DFT results

Q: What does PBEsol+DMFT give for Mn4NiAuN2 [P-6m2, #187]?
A: The computed bandgap energy is 0.00 eV.

Q: What does DFT-HSE06 give for the (110) surface of TiNbPdZn [P4mm] (7.9 Å film)?
A: The computed bandgap energy is 0.00 eV.

Task: estimate the PBEsol+SOC result for Co2FeSi [Pm-3m, #221].
Answer: computed bandgap energy 0.00 eV

Q: What does DFT-PBEsol give for Ta3CuAu2Zn6 [Cmmm, #65]?
A: The computed bandgap energy is 0.00 eV.

Task: estimate the DFT-PBEsol result for a La3Bi2S(11-20) slab [P-3m1, #164] (6.7 Å film).
Answer: computed bandgap energy 0.00 eV

Task: estimate the DFT-PBEsol result for ordered Mg0.75Zn0.25WO4 [C2, #5].
Answer: computed bandgap energy 3.17 eV

Q: What does DFT-PBEsol give for a CoPtCu2(100) slab [I-4m2, #119] (5.5 Å film)?
A: The computed bandgap energy is 0.00 eV.

Task: estimate the DFT-r2SCAN result for Fe4CoGa [P4/mmm, #123].
Answer: computed bandgap energy 0.00 eV

Task: estimate the HSEsol result for a thin film exposing the (0001) face of V4Mo (about 9 Å thick ({111} on the underlying cubic axes)).
Answer: computed bandgap energy 0.00 eV

Task: estimate the optB86b-vdW result for the (100) surface of HfCuSiAs [P4/nmm] (7.2 Å film).
Answer: computed bandgap energy 0.00 eV

Task: estimate the DFT-HSE06 result for an alpha-Li2IrO3(010) slab (12.6 Å film).
Answer: computed bandgap energy 1.18 eV
Experimentally, bulk Li2IrO3 (C2/m) has a band gap of 0.34 eV (optical conductivity onset).

Q: What does DFT-HSE06 give for a Ta3Mo5(100) slab [I4mm, #107] (6.7 Å film)?
A: The computed bandgap energy is 0.00 eV.

Q: What does DFT-HSE06 give for a Cs3BAs2(110) slab [C2/c, #15] (6.7 Å film)?
A: The computed bandgap energy is 1.45 eV.
In the lab, bulk Cs3BAs2 (monoclinic) shows a band gap of 1.8 eV (single crystal).

Task: estimate the DFT-HSE06 result for a SrLaCuTe3(010) slab [P2_1/m, #11] (4.4 Å film).
Answer: computed bandgap energy 2.79 eV

Q: What does DFT-PBEsol give for ordered Mg0.625Cd0.125Hg0.25Se [Cm, #8]?
A: The computed bandgap energy is 0.61 eV.

Task: estimate the DFT-HSE06 result for an ordered Ga0.5Al0.5BP2(010) slab [Cm, #8] (3.5 Å film).
Answer: computed bandgap energy 2.28 eV